DFT results

formula  space group  case  functional  volume per atom [Å³ per atom]  measured
TiMoSi3C5  P3m1  +1% biaxial strain in the (0001) plane  r2SCAN meta-GGA  12  -
Cd3HgS3Te  R3m  -  PET-OMAD-S (machine-learned potential)  27  -
TaRh2  Cmcm  -  PET-OMat-S (machine-learned potential)  15  -
Fe3CoNi2  P4/mmm  -  EAM (force field)  11  -
Cd2Zn3O5  R3m  -  GGA-PBEsol  13  -
BiAsOS2  Ima2  -  GGA-PBEsol  19  -
YAlCO  P63mc  -  GGA-PBEsol  13  -
Ca2HfZrSbP3  Pm  -  GGA-PBEsol  22  -
MgHfZnGa  Pmmm  +0.75% biaxial strain in the (010) plane  mBEEF  17  -
InAlN2  R-3m  +1.6% biaxial strain in the (11-20) plane  PET-MAD-S 1.6+D3(BJ) (machine-learned potential)  10  -
Sc5AlN6  Pmmm  -  GGA-PBEsol  11  -
In5N4Sb  R3m  -  GGA-PBEsol  18  -
As2Se3  P-3m1  at 1 GPa  HSE06+D3  23  As2Se3 (P21/c) at ambient pressure: volume 25.93 Å³/atom (diffraction)
CaMg3As2N6  P1  -  GGA-PBEsol  13  -
SnSi3  Cm  -  SevenNet-0 (machine-learned potential)  23  -
CuScSi2O6  R32  -  GGA-PBEsol  9  -